Calculated properties

Calculations on the (112̄0) facet of SnCdSeTe in No. 160 (8.7 Å thick layer) with GGA-PBE yield a calculated band gap of 0.8 eV. With GLLB-SC, we obtain for ordered Sc₀.₅Al₀.₅N in No. 156 a calculated band gap of 5.4 eV. With r²SCAN, we obtain for the (100) facet of orthorhombic NiGe (5.3 Å thick layer) a calculated band gap of 0.0 eV. With r2SCAN+rVV10, we obtain for the (001) surface of WGe2 in I4/mmm (4.1 Å film) a calculated band gap of 0.0 eV. Calculations on Pt₂InAs in No. 31 with GGA-PBE yield a calculated band gap of 0.0 eV. Calculations on the (001) facet of rutile-type SiO₂ (9.4 Å thick layer) with HSE06@PBE yield a calculated band gap of 4.5 eV. In experiments on bulk SiO2 (P42/mnm), the optical gap is 8.75 eV (single crystal, 290 K, optical absorption threshold). With LDA, we obtain for Sn₄SiGe₃O₁₆ in No. 44 a calculated band gap of 0.7 eV. Calculations on HfSiO₄ in No. 186 with GGA-PBE yield a calculated band gap of 4.8 eV. Measurements on HfSiO4 (amorphous) find a band gap of 6.0 eV.